Simulation summary

AgAlTe₂ (silver aluminum telluride) in I4̄2d, No. 122 by r²SCAN+rVV10 → atomic volume 30.2 Å3/atom; vs observed: volume 29.31 Å³/atom (diffraction)
Fe8O9 in P-1 by r²SCAN+U → atomic volume 10.5 Å3/atom
Ba2NbO4 in I4/mmm by r²SCAN → atomic volume 16.1 Å3/atom
BaSn3S4 in Pm by r²SCAN+rVV10 → atomic volume 26.4 Å3/atom
As₂Ba₂Ca₂O in I4/mmm, No. 139 by r²SCAN → atomic volume 27.0 Å3/atom
MnFeNb4O12 in P21212 by r²SCAN+U → atomic volume 11.7 Å3/atom
Ag₂Mn₃O₁₄P₄ in P1̄, No. 2 by r²SCAN+U → atomic volume 11.9 Å3/atom; vs observed: volume 12.12 Å³/atom (diffraction)
GaNb4Te4Se4 in R3m by r²SCAN+rVV10 → atomic volume 25.4 Å3/atom
BaCa2Ti2O7 in I4/mmm by r²SCAN → atomic volume 12.6 Å3/atom
half-Heusler lithium zinc nitride by r²SCAN → atomic volume 9.6 Å3/atom; vs observed: volume 9.67 Å³/atom (diffraction)
Ac₆PtTe₅ in C2/m, No. 12 by vdW-DF-cx → atomic volume 35.6 Å3/atom
Mn₃Ta in P3m1, No. 156 by r²SCAN → atomic volume 14.0 Å3/atom
GeZr₂ in Pnma, No. 62 by r²SCAN → atomic volume 20.4 Å3/atom
Co₄MnTa in F4̄3m, No. 216 by r²SCAN → atomic volume 12.3 Å3/atom
C₂O₆Y in I4̄2d, No. 122 by r²SCAN → atomic volume 11.5 Å3/atom
AgLa₅S₈ in I4̄, No. 82 by r²SCAN → atomic volume 23.8 Å3/atom
Al₅Mn in C2/m, No. 12 by r²SCAN → atomic volume 15.2 Å3/atom
AgBr2Cl in P21/m by r²SCAN → atomic volume 28.2 Å3/atom
A15 AuTi₃ by GGA-PBEsol → atomic volume 16.0 Å3/atom; vs observed: volume 16.54 Å³/atom (diffraction)
MoNiSi in Pnma, No. 62 by r²SCAN → atomic volume 12.6 Å3/atom
Ag2CdSiTeS3 in Cm by r²SCAN → atomic volume 24.2 Å3/atom
Co₂Si₇U₃ in Cmmm, No. 65, spin-paired calculation by r²SCAN → atomic volume 15.8 Å3/atom
GaLa₂Rh₃ in R3̄m, No. 166 by r²SCAN → atomic volume 19.1 Å3/atom
TbTiGe in I4/mmm, no spin by r²SCAN → atomic volume 21.1 Å3/atom; vs observed: TbTiGe (P4/nmm): volume 21.07 Å³/atom (diffraction)
CoFe₆Si in P4/mmm, No. 123 by r²SCAN → atomic volume 11.4 Å3/atom
Cd₂Cl₆Pb in P3̄1m, No. 162 by r²SCAN+rVV10 → atomic volume 26.9 Å3/atom
B₄Mn₂W in Immm, No. 71 by r²SCAN → atomic volume 8.5 Å3/atom
MgZn2Se3 in Cmc21 by HSE → atomic volume 24.2 Å3/atom
La₅NO₂S₄ in C2/m, No. 12 by HSE → atomic volume 22.0 Å3/atom
L21 AlPd₂Sc, spin-paired calculation by r²SCAN → atomic volume 16.1 Å3/atom
Pt₂ReRh₂ in I4/mmm, No. 139 by r²SCAN → atomic volume 14.5 Å3/atom
AlCo₆Mn₅ in Cmmm, No. 65 by r²SCAN → atomic volume 11.4 Å3/atom